Calculated properties

## monoclinic ordered Ga$_{0.5}$Al$_{0.5}$As (space group Cm), +2% biaxial strain parallel to (001), zero out-of-plane strain
PBE0@PBE results
calculated smallest direct gap: 1.939 eV

## tetragonal BiLiCs$_{2}$Br$_{6}$ (space group P4/mmm)
HSE06 results
calculated smallest direct gap: 1.377 eV

## orthorhombic ordered AlSe$_{0.5}$S$_{0.5}$ (space group Pmn2$_{1}$), uniaxial strain ∥ [100]: -1.6%
HSE06@PBE results
calculated smallest direct gap: 2.520 eV

## molybdenum(IV) selenide, freestanding sheet
HSE06 results
calculated smallest direct gap: 2.157 eV

## rhombohedral ordered In$_{0.5}$Ga$_{0.5}$P$_{0.5}$As$_{0.5}$ (space group R3m)
PBE0 results
calculated smallest direct gap: 1.308 eV

## CuAu-ordered Al$_{0.5}$Ga$_{0.5}$N
PBE0 results
calculated smallest direct gap: 4.677 eV

## InAlSb2 (space group P3m1)
MS2 results
calculated smallest direct gap: 0.805 eV

## orthorhombic zirconium orthogermanate (space group Cmmm), using the TiGeO$_{4}$ cell parameters
LDA (VWN) results
calculated smallest direct gap: 1.635 eV

## hexagonal tungsten silicide (space group P6$_{2}$22), +2% biaxial strain parallel to (11$\bar{2}$0), zero out-of-plane strain
HSE06 results
calculated smallest direct gap: 1.044 eV

## SrCdO2 (space group R-3m)
HSE06@PBE results
calculated smallest direct gap: 3.925 eV

## rhombohedral barium metatitanate, biaxial ε$_{∥}$ = -1.5%, (0001) plane
GW (G0W0 from PBE) results
calculated smallest direct gap: 3.917 eV
measured: unstrained BaTiO3 (tetragonal, P4mm): smallest direct gap = 3.05 eV (single crystal, 298 K, from k^2 extrapolation, optical absorption edge)

## hexagonal silicon(IV) oxide (space group P6$_{2}$22)
HSE06 results
calculated smallest direct gap: 7.624 eV
measured: SiO2 (P42/mnm): optical gap = 8.75 eV (single crystal, 290 K, optical absorption threshold)

## tetragonal ZrSnBa$_{2}$O$_{6}$ (space group P4/mmm)
HSE06 results
calculated smallest direct gap: 4.337 eV
measured: BaZr0.5Sn0.5O3 (alloy, Pm-3m): band gap = 4.2 eV (UV-vis diffuse reflectance at room temperature)

## trigonal Al$_{3}$Ga$_{2}$InN$_{6}$ (space group P3m1)
mBJ results
calculated smallest direct gap: 2.140 eV

## trigonal cobaltic chloride (space group P3$_{2}$12), using the CrCl$_{3}$ cell parameters
LDA results
calculated smallest direct gap: 0.740 eV

## rhombohedral ordered AlP$_{0.5}$As$_{0.5}$ (space group R3m), uniaxial strain ∥ [0001]: -3%
GW (G0W0 from PBE) results
calculated smallest direct gap: 2.773 eV

## thenardite (Na2SO4) (space group Fddd), +3% uniaxial strain along [100], other dimensions held
LDA results
calculated smallest direct gap: 5.101 eV

## rhombohedral CuAg$_{3}$Cl$_{2}$Br$_{2}$ (space group R$\bar{3}$m), pressure: 2 GPa
LDA results
calculated smallest direct gap: 0.406 eV

## monoclinic GeSi$_{5}$ (space group C2/m)
HSE06 results
calculated smallest direct gap: 1.280 eV

## hexagonal ordered W$_{0.5}$Mo$_{0.5}$Se$_{2}$ (space group P$\bar{6}$m2), biaxial ε$_{∥}$ = +1.5%, (0001) plane
GFN1-xTB (tight binding) results
calculated smallest direct gap: 1.144 eV
measured: unstrained W0.5Mo0.5Se2 (alloy, P63/mmc): smallest direct gap = 1.56 eV (optical absorption at room temperature)

## Ba2HfZrO6 (space group P4/mmm), -0.5% uniaxial strain along [110]
WC results
calculated smallest direct gap: 3.439 eV

## BAs, sheet
HSE06@PBE results
calculated smallest direct gap: 1.197 eV

## monoclinic PtSnS$_{2}$Se$_{2}$ (space group Pm), pressure: 8 GPa
HSE06 results
calculated smallest direct gap: 0.316 eV

## GeSi4 (space group C2/m), +3% uniaxial strain along [010]
HSE06@PBE results
calculated smallest direct gap: 1.408 eV